First-principles data

Q: What does r²SCAN give for Sc4In2O9 (P-3)?
A: The cell volume per atom is 12.3 Å³ per atom.

Task: estimate the r²SCAN result for ThFeAl (C2/m).
Answer: cell volume per atom 19.8 Å³ per atom

Task: estimate the r²SCAN result for Co2GeP (Pmn2_1).
Answer: cell volume per atom 12.0 Å³ per atom

In the lab, Sr5(BO3)3Br (C2221) shows a volume of 14.71 Å³/atom (diffraction).
Task: estimate the r²SCAN result for Sr5(BO3)3Br (C222_1).
Answer: cell volume per atom 15.0 Å³ per atom

Q: What does r²SCAN give for Ti4MoC5 (P6_3/mmc)?
A: The cell volume per atom is 10.1 Å³ per atom.

Q: What does r2SCAN+rVV10 give for KCdAs (P4/nmm)?
A: The cell volume per atom is 26.9 Å³ per atom.

Q: What does r²SCAN give for chalcopyrite magnesium silicon arsenide?
A: The cell volume per atom is 23.4 Å³ per atom.

Q: What does r²SCAN give for TiMnSb (P4/nmm)?
A: The cell volume per atom is 18.5 Å³ per atom.

Task: estimate the r2SCAN+rVV10 result for Sn5Se7 (C2/m).
Answer: cell volume per atom 26.7 Å³ per atom

Q: What does r²SCAN give for BaUSi2O8 (Cmcm)?
A: The cell volume per atom is 14.9 Å³ per atom.

Task: estimate the GGA-PBEsol result for ZnCo2O5 (C2/m).
Answer: cell volume per atom 9.4 Å³ per atom

As measured, CrVMoO7 (P-1) has a volume of 13.91 Å³/atom (153 K, diffraction).
Task: estimate the HSE result for CrVMoO7 (P-1).
Answer: cell volume per atom 14.0 Å³ per atom